First-principles data

crystal	symmetry	system	theory	volume [Å³ per atom]	measured
PbGeSi14	P-42m	+1.6% uniaxial strain along [001]	PBE	21.9	-
Sn	R-3	-	WC	30.7	Sn (I41/amd): volume = 27.06 Å³/atom (298 K, diffraction)
In2PAs	Cm	-	PBE	28.0	-
4H-Si	P63/mmc	+1% biaxial strain in the (11-20) plane	GFN1-xTB (tight binding)	22.3	unstrained Si (Fd-3m): volume = 20.02 Å³/atom (diffraction)